Computed values

compound, space group, measured, method, result
WVHf, "P3m1, trigonal", -, r2SCAN meta-GGA, volume 16.8 A^3/atom
PtLa2Te, "R-3m, rhombohedral", -, HSE06 hybrid DFT, volume 31.1 A^3/atom
CoZr2, "I4/mcm, tetragonal", volume = 18.62 Å³/atom (diffraction), r2SCAN meta-GGA, volume 18.4 A^3/atom
Ge3Pb6C, R3m, -, vdW-DF, theoretical energy band gap 0.00 eV